Calculated properties

* Al2S3 (space group #167), at 4 GPa: HSE06 computed band gap 3.42 eV; vs experiment: Al2S3 (wurtzite) at ambient pressure: band gap = 4.1 eV (298 K)
* MgGaAlSe2Te2 (space group #1): DSH computed band gap 2.99 eV
* ScAlPAs (space group P3m1): r2SCAN computed band gap 1.72 eV
* YSc3P4 (space group #221): PBEsol computed band gap 0.00 eV
* ZrO2 (space group #137), +1% uniaxial strain along [001]: HSE12 computed band gap 6.26 eV; vs experiment: unstrained ZrO2 (tetragonal, P42/nmc): band gap = 5.8 eV
* K2AcYSe4 (space group #10): HSE06 computed band gap 3.01 eV
* Ga2Al3N5 (space group R3m), at 4 GPa: PBEsol computed band gap 2.96 eV; vs experiment: Al0.6Ga0.4N (alloy, wurtzite, P63mc): band gap = 4.72 eV (film, 295 K, optical transmission)
* YC2 (space group #191): HSE06 computed band gap 0.00 eV; vs experiment: YC2 (CaC2 type (C11a), body-centred tetragonal, I4/mmm): band gap = 0 eV (a metal, no gap)
* Al7P4As3 (space group #146): PBEsol computed band gap 1.38 eV
* Bi2InTe4Cl (space group #12): HSE06 computed band gap 1.13 eV
* Sc3VO4Br4 (space group #42), at 6 GPa: DD-RSH-CAM computed band gap 4.80 eV
* Rb2Li2ThO4 (space group #12): LDA computed band gap 3.01 eV
* Sr2SeTe (space group R-3m): r2SCAN computed band gap 2.19 eV
* ZnLaPt (space group #129): HSEsol+SOC computed band gap 0.00 eV
* cubic perovskite BaFeO3, at 6 GPa: HSE06 computed band gap 0.00 eV
* CsMg4PAs2 (space group #123), +1% biaxial strain in the (100) plane: DD-PBE0 computed band gap 2.19 eV
* ZrNbSiC (space group P63mc): PBEsol+DMFT computed band gap 0.00 eV
* SrMo2Si2C (space group #123): r²SCAN+SOC computed band gap 0.00 eV
* In3Al2P2As3 (space group R3m): B3LYP computed band gap 1.21 eV
* Y3ScO6 (space group #148), -1% uniaxial strain along [11-20]: HSE06 computed band gap 6.20 eV
* AgTlGeSe4 (space group #82), on the lattice of AgInGeSe4: PBEsol0 computed band gap 1.68 eV
* Co2RuSi2 (space group #139), +2% biaxial strain in the (001) plane, other dimensions held: HSE06 computed band gap 0.00 eV
* MgH4O2Cl2 (space group #12): LDA computed band gap 5.04 eV
* MoCu6Al (space group P4/mmm): HISS computed band gap 0.00 eV